{"formula": "zinc(II) oxide", "sg": "P63mc", "case": "(11-20)-plane biaxial strain: +1%, cell clamped out of plane", "xc": "LDA", "calculated E_gap [eV]": 0.8, "experiment": "unstrained ZnO (wurtzite, P63mc): band gap 3.37 eV (bulk)"}
{"formula": "Cd3Hg3S5Se", "sg": "P3m1", "xc": "HSE06", "calculated E_gap [eV]": 0.6}
{"formula": "ordered ZrPdAgIn0.5Al0.5", "sg": "P-4m2", "xc": "HSE06", "calculated E_gap [eV]": 0.0}
{"formula": "PtAuMoTa", "sg": "Pmmm", "xc": "MN12-SX", "calculated E_gap [eV]": 0.0}
{"formula": "Zn3Hg2MgS6", "sg": "P3m1", "case": "under an applied pressure of 0.5 GPa", "xc": "PBEsol+U", "calculated E_gap [eV]": 0.8}
{"formula": "CdCuAgSc", "sg": "F-43m", "case": "with the lattice vectors of ScAgCuIn", "xc": "LDA (VWN)", "calculated E_gap [eV]": 0.0}
{"formula": "NiZrSi4", "sg": "R-3m", "case": "with the lattice vectors of TiNiSi4", "xc": "LDA", "calculated E_gap [eV]": 0.0}
{"formula": "PtCo", "sg": "P4/nmm", "case": "with the lattice vectors of RuPt", "xc": "PBEsol+DMFT", "calculated E_gap [eV]": 0.0, "experiment": "unstrained PtCo (P4/mmm): band gap 0 eV (metallic, no gap)"}
{"formula": "Ag3Cu", "sg": "P4/mmm", "xc": "TPSS", "calculated E_gap [eV]": 0.0}
{"formula": "PtSnHfSe3S3", "sg": "P1", "xc": "vdW-DF", "calculated E_gap [eV]": 0.8}
{"formula": "GaVTa", "sg": "Imma", "case": "-0.5% biaxial strain parallel to (100)", "xc": "HSE12s", "calculated E_gap [eV]": 0.0}
{"formula": "lanthanum(III) bromide", "sg": "Cmcm", "xc": "rev-vdW-DF2", "calculated E_gap [eV]": 2.7, "experiment": "LaBr3 (P63/m): band gap 5.9 eV"}
{"formula": "AuZnRhSc", "sg": "Pmmm", "xc": "rev-vdW-DF2", "calculated E_gap [eV]": 0.0}
{"formula": "InLaCN2O2", "sg": "P3m1", "case": "with the lattice vectors of LaYCN2O2", "xc": "r2SCAN+rVV10", "calculated E_gap [eV]": 2.4}
{"formula": "ordered Rb0.2Cs0.8F", "sg": "C2/m", "xc": "GW (G0W0@PBE)", "calculated E_gap [eV]": 8.2}
{"formula": "ordered Sc0.5In0.5N", "sg": "R3m", "case": "[0001] axis strained by +1.5%, remaining dimensions unchanged", "xc": "r2SCANh", "calculated E_gap [eV]": 2.1}